First-principles data

## O9Pb3SnTi2 [Cm]
PBE results
lowest optical phonon frequency at Γ (imaginary shown as negative): 39.70 cm⁻¹

## GaP [R-3m]
GFN1-xTB (tight binding) results
bulk modulus: 59 GPa
lab value: GaP (F-43m): bulk modulus = 88.7 GPa

## hexagonal HgO, +1.5% [1-100] uniaxial strain
r²SCAN+D3(BJ)-ATM results
strain energy: 0.443 meV atom⁻¹
applied uniaxial stress (σ > 0 for tension): 0.580 GPa

## A15 V3Ge [Pm-3n], -4.5% biaxial strain in the (001) plane
PBE results
calculated electronic band gap: 0.0 eV
lab value: unstrained V3Ge (Pm-3n): band gap = 0 eV (a metal, no gap)

## BiLi2NbO6 [R3], +4.5% biaxial strain parallel to (0001)
PBEsol results
average volume per atom: 13 Å³/atom

## GaInN4Sc2 [P-42m], keeping the InGaAl2N4 lattice
PBE results
remark: without LO-TO splitting
highest phonon wavenumber at q = 0 (without LO–TO splitting): 733 cm⁻¹

## AlAsFeMn [P2_1], -1% [100] uniaxial strain
PET-OMat-S (machine-learned potential) results
strain energy: 0.698 meV atom⁻¹
applied uniaxial stress (σ > 0 for tension): -1.742 GPa

## Co4MoTi [F-43m]
PBE+rVV10L results
remark: doubtful: it includes the strain energy of another functional's geometry
ΔHf: -0.1 eV per atom

## PdNiSi2 [P21/m], -1% biaxial strain in the (001) plane
PBE results
distance from Pd to its farthest first-shell neighbor: 2.884 Å
lattice strain perpendicular to the (001) planes: 1.050 %

## HfN3RuZr [P-3m1]
LAK results
electronic DOS in a window of about ±0.4 eV centered on the Fermi energy: 0.152 states/eV per atom

## AsGe2P3Zn2 [C2]
PBEsol results
mh* (harmonic average over directions): 0.169 m_0

## β′-ZnAg [Pm-3m]
PW91 results
remark: doubtful
Fermi-surface average of vF: 14.25 10⁵ m/s

## LiO6ScZr2 [I-42m]
PBEsol results
ΔHf: -3.1 eV per atom

## CdMg2O5Zn2 [R3m], -1% [11-20] uniaxial strain
SevenNet-0+D3(BJ) (machine-learned potential) results
average volume per atom: 13 Å³/atom

## beta-GaNi
PET-OMat-S (machine-learned potential) results
ΔHf: -0.4 eV per atom
lab value: formation enthalpy = -89.7 kJ/mol (give or take 0.02, by high-temperature direct synthesis calorimetry)

## CdIn2O6Zn2 [R3m], +1.6% biaxial strain parallel to (11-20)
PBEsol results
remark: doubtful: the gap is so narrow that the bands may be inverted
electron band mass: 0.10 m_0

## ZrHfO4 [P21], on the lattice of ZrTiO4
PBE results
electron band mass: 1.38 m_0

## MgPbTe4Zn2 [P-4m2]
HSE06 results
calculated electronic band gap: 1.4 eV

## Ge3Si [P6_3mc]
GFN1-xTB (tight binding) results
remark: without LO-TO splitting
highest phonon wavenumber at q = 0 (without LO–TO splitting): 323 cm⁻¹

## Ir3La [R-3m], +0.8% biaxial strain parallel to (0001)
PBEsol results
remark: doubtful: the average over energy may be far from the value at the Fermi level itself, and can even change the other way
electronic DOS in a window of about ±0.4 eV centered on the Fermi energy: 0.877 states/eV per atom

## Ge2SiC [R3m], at 12 GPa
GFN1-xTB (tight binding) results
calculated electronic band gap: 0.0 eV

## Mn2SeTe [P3m1]
MACE-MPA-0 (machine-learned potential) results
remark: not the ground state
average volume per atom: 30 Å³/atom

## Ti2W5 [Fmmm]
BLYP results
ΔHf: -0.1 eV per atom

## rock-salt SnTe [Fm-3m]
PBE results
average volume per atom: 33 Å³/atom
lab value: volume = 31.45 Å³/atom (diffraction)